First-principles data

Q: What does HSE03 give for the (101) surface of Pd5Cu4 in I4/mmm (10.1 Å film) (remark: doubtful: it includes the strain energy of another functional's geometry)?
A: The surface energy per unit area is 1.52 J/m2.

Q: What does OFR2 give for the neutral point defect V_Al in tetragonal BaAl₂Si₂ in I4/mmm, no. 139 (25-atom host supercell)?
A: The electronic density of states near the Fermi level (within about 0.4 eV) is 0.363 states/eV per atom.

Q: What does HISS give for a (10-11)-oriented rhombohedral Sc₃Zr₂N₄ surface in R-3m, no. 166 (t_film = 5.5 Å)?
A: The calculated E_g is 0.00 eV.

Task: estimate the r²SCAN result for the point defect Cl_O (4-fold site) in M-type GdTaO₄ in C2/c, no. 15 (1/16 substitution).
Answer: calculated largest eigenvalue gap in the neighborhood of the Fermi level 4.040 eV and calculated E_LUMO − E_HOMO 0.000 eV

Task: estimate the HSE06 result for V2NbMoTe8 in Pmm2 (remark: doubtful: the cells may be in different spin or electronic states, so their differences needn't come from the stated change).
Answer: electronic density of states near the Fermi level (within about 0.4 eV) 0.251 states/eV per atom, spin polarization near the Fermi level 0.27 % and largest single-site spin moment (m_max) 1.752 μ_B

Task: estimate the PBE0 result for SbVO4 in I41md.
Answer: calculated E_LUMO − E_HOMO 2.461 eV and largest single-site spin moment (m_max) 1.641 μ_B

As measured, Sr2TiO4 (I4/mmm) has a band gap of 3.52 eV (powder, 295 K, diffuse reflectance).
Q: What does r²SCANh give for layered perovskite Sr₂TiO₄?
A: The calculated largest eigenvalue gap in the neighborhood of the Fermi level is 3.264 eV and the calculated E_LUMO − E_HOMO is 3.264 eV.

Q: What does r²SCAN give for Bi substituting for Co in L10 CoPt in P4/mmm (1 in 16) (remark: doubtful: it includes the strain energy of another functional's geometry)?
A: The substitution energy E_sub is 1.33 eV.

Q: What does PBEsol give for a (100)-oriented tetragonal Ho₂SbO₂ surface in I4/mmm, no. 139 (t_film = 3.8 Å)?
A: The mean nearest-neighbour (NN) spacing is 2.332 Å, the film thickness (nucleus to nucleus) is 3.285 Å and the minimum interatomic distance is 2.117 Å.

Task: estimate the N12 result for the point defect Co_Ga in wurtz-stannite AgCd₂GaS₄ (1/4 substitution) (remark: doubtful: it includes the strain energy of another functional's geometry).
Answer: substitution energy E_sub 2.62 eV

Task: estimate the PBEsol result for a neutral Pt vacancy in Mn3Co4Pt in P4mm (32-atom cell) (remark: doubtful).
Answer: average outward displacement of the defect's nearest neighbors -0.080 Å and maximum host-atom displacement 0.095 Å

Task: estimate the r²SCAN result for triclinic TaNb₃Ir₈ in P1, no. 1.
Answer: electronic density of states near the Fermi level (within about 0.4 eV) 0.628 states/eV per atom and E_mix (ref. TaIr₂ and NbIr₂, both C2/m) 0.175 meV/atom

Q: What does r²SCAN give for Sb substituting for As in BaRh2SnAs in I4mm (1 in 5)?
A: The electronic density of states near the Fermi level (within about 0.4 eV) is 0.487 states/eV per atom.

Q: What does PBEsol give for tetragonal TaVSi in P4/nmm, no. 129?
A: The electronic density of states near the Fermi level (within about 0.2 eV) is 0.531 states/eV per atom, the c11 is 250.3 GPa, the c12 is 262.9 GPa, the c13 is 125.9 GPa, the c33 is 429.0 GPa and the c44 is 125.1 GPa.

Q: What does PBEsol give for a neutral Na vacancy in NaSrRu2O6 in Pmc21 (40-atom cell) (remark: doubtful)?
A: The electronic density of states near the Fermi level (within about 0.4 eV) is 0.695 states/eV per atom, the spin polarization near the Fermi level is 9.78 % and the total spin magnetic moment of the cell is 7.497 μ_B.

Q: What does r²SCAN give for a (010)-oriented orthorhombic ScAsTe surface in Pnma, no. 62 (t_film = 3.9 Å)?
A: The surface energy per unit area is 0.64 J/m2.